First-principles data

r2SCAN meta-GGA gives Cd3BeS4 (I-42m) an α_a (300 K) of 7.2 10⁻⁶/K, a thermal expansion coefficient along the b axis at 300 K of 7.2 10⁻⁶/K and an α_c(300 K) of 4.1 10⁻⁶/K.
r2SCAN meta-GGA predicts that hexagonal InGaO3 (P63/mmc) has an α_a (300 K) of 7.7 10⁻⁶/K, a thermal expansion coefficient along the b axis at 300 K of 7.7 10⁻⁶/K and an α_c(300 K) of 1.5 10⁻⁶/K.
r2SCAN meta-GGA predicts that Ag2GaAlO4 (No. 164) has an α_a (300 K) of 9.8 10⁻⁶/K, a thermal expansion coefficient along the b axis at 300 K of 9.8 10⁻⁶/K and an α_c(300 K) of 4.7 10⁻⁶/K.
r2SCAN meta-GGA predicts that chalcopyrite AgGaS2 has an α_a (300 K) of 13.5 10⁻⁶/K, a thermal expansion coefficient along the b axis at 300 K of 13.5 10⁻⁶/K and an α_c(300 K) of -5.1 10⁻⁶/K. Experimentally, AgGaS2 (I-42d) has a linear thermal expansion coefficient of 17.3 10⁻⁶/K (in the basal plane, 298 to 773 K) and a linear thermal expansion coefficient of -16.7 10⁻⁶/K (along c, 298 to 973 K).
r2SCAN meta-GGA gives omega-WB2 an α_a (300 K) of 3.9 10⁻⁶/K, a thermal expansion coefficient along the b axis at 300 K of 3.9 10⁻⁶/K and an α_c(300 K) of 6.6 10⁻⁶/K. Experiment gives it a linear thermal expansion coefficient of 3.6 10⁻⁶/K (in the basal plane, 300 K, high-temperature X-ray powder diffraction) and a linear thermal expansion coefficient of 4.2 10⁻⁶/K (along c, 300 K, high-temperature X-ray powder diffraction).
r2SCAN meta-GGA predicts that Ba3(AsO4)2 (No. 166) has an α_a (300 K) of 19.1 10⁻⁶/K, a thermal expansion coefficient along the b axis at 300 K of 19.1 10⁻⁶/K and an α_c(300 K) of 7.3 10⁻⁶/K.